When Mg3CdO4 (magnesium cadmium oxide) (C2/m) is calculated with MACE-MPA-0 (machine-learned potential), the average volume per atom is 11 A^3/atom.
We ran LDA on VPd2Au intermetallic (P4/mmm) and found that its average volume per atom is 14 A^3/atom.
We ran r2SCAN on chalcopyrite AgGaSe2 (I-42d) and found that its average volume per atom is 25 A^3/atom. As measured, it has a volume of 24.42 Å³/atom (diffraction).
When Y2RuSi (P4/mmm) is calculated with OFR2, the average volume per atom is 20 A^3/atom.
When In3Al3Sb5As (P3m1) is calculated with PET-OMAD-S (machine-learned potential), the average volume per atom is 31 A^3/atom.
When B11 TiAu (P4/nmm) is calculated with rMS-RPBEl, the average volume per atom is 17 A^3/atom. As measured, TiAu (Pm-3m) has a volume of 17.23 Å³/atom (diffraction).
We ran r2SCAN on PbGe2Si2 (Imm2) and found that its average volume per atom is 25 A^3/atom.
We ran r2SCAN on corundum V2O3 (R-3c) (-1% biaxial strain in the (10-10) plane) (remark: doubtful) and found that its average volume per atom is 10 A^3/atom. Experimentally, unstrained V2O3 (R-3c) has a volume of 9.86 Å³/atom (diffraction).
When V2Sn intermetallic (I4/mmm) is calculated with LDA, the average volume per atom is 15 A^3/atom.
When Nb3AsN (Pm-3m) is calculated with PBEsol, the average volume per atom is 15 A^3/atom.
When TiRu3RhAl3 intermetallic (Amm2) is calculated with PBEsol, the average volume per atom is 13 A^3/atom.
When Sc2RuPt (P4/mmm) (+3% biaxial strain in the (100) plane) is calculated with SOGGA, the average volume per atom is 17 A^3/atom.
When Ag2Ga2S3Te (C2) is calculated with HSE06, the average volume per atom is 24 A^3/atom.
We ran r2SCAN-L on SiGeO4 (Cc) (-0.8% biaxial strain in the (001) plane) and found that its average volume per atom is 15 A^3/atom.
When ZnCN2 (I-42d) is calculated with optB88-vdW, the average volume per atom is 13 A^3/atom. In the lab, it shows a volume of 13.16 Å³/atom (293 K, diffraction).
When MgPtCuSn intermetallic (F-43m) is calculated with PBEsol+SOC, the average volume per atom is 16 A^3/atom.